tetragonal Nb$_5$Ga$_3$ in I4/mcm by revPBE → energy of formation -0.33 eV per atom [lab value: formation enthalpy -212 kJ/mol, or -0.275 eV per atom (give or take 0.018, by direct synthesis calorimetry)]
Mo in Im-3m by PBEsol, Reuss's bound at 300 K, on the crystal relaxed again in that → bulk modulus 274 GPa [lab value: bulk modulus 272.5 GPa (298 K, isothermal)]
wolframite-type magnesium molybdate by PBE0 → theoretical least direct gap 4.85 eV [lab value: MgMoO4 (C2/m): band gap 4.97 eV (single crystal, optical absorption edge)]
spinel mercury chromium selenide by r²SCAN+rVV10 → net moment 0.86 μB per atom [lab value: net moment 0.857 μB/atom (give or take 0.1, at 2 K, by magnetometry, on a single crystal)]
AlB2-type lutetium diboride by PBE+D3 → volume 10.9 Å³ per atom [lab value: volume 11.26 Å³/atom (diffraction)]
rhombohedral nickel orthotellurate (Ni$_3$TeO$_6$) in R3, based on the r²SCAN + U crystal structure by CAM-B3LYP → theoretical band gap 6.51 eV [lab value: band gap 2.6 eV (single crystal, optical transmittance)]
Cs2Ag2TiS4 in P42/mcm by LDA → lattice constant a 5.835 Å, lattice constant c 13.342 Å [lab value: a = 6.024, c = 13.566 Å (153 K, X-ray diffraction)]
Nb2AlC MAX phase in P63/mmc by r²SCANh → bulk modulus 187 GPa [lab value: bulk modulus 165 GPa (polycrystal, ultrasonic speeds of sound)]
antifluorite rubidium oxide by r²SCAN0 → lattice constant a 6.697 Å [lab value: a = 6.742 Å (cubic)]
trogtalite (cobalt diselenide) by r²SCAN+D3 → lattice constant a 5.842 Å [lab value: a = 5.86 Å (cP12)]
monoclinic Ag$_7$PbP$_3$S$_{12}$ in P2$_1$/c, r2SCAN-optimized structure by LC-ωPBE → theoretical least direct gap 7.44 eV
γ′-Fe4N in Pm-3m by revTPSS → spin moment of Fe 3.01 μB [lab value: ordered moment 2.01 μB (γ' antiperovskite, for Fe, face-centre site Fe II)]
half-Heusler hafnium nickel tin in F-43m by r²SCAN+D3 → energy of formation -0.70 eV per atom
perovskite yttrium orthoferrite by r²SCAN+D4 (remark: without LO-TO splitting) → top optical phonon 630 cm⁻¹
Ta5Ge3 in I4/mcm by RPBE → energy of formation -0.34 eV per atom
tetragonal PdPb$_2$ in I4/mcm by r²SCAN+D3 → lattice constant a 6.882 Å, lattice constant c 5.859 Å [lab value: a = 6.849, c = 5.833 Å (CuAl2 type, X-ray diffraction)]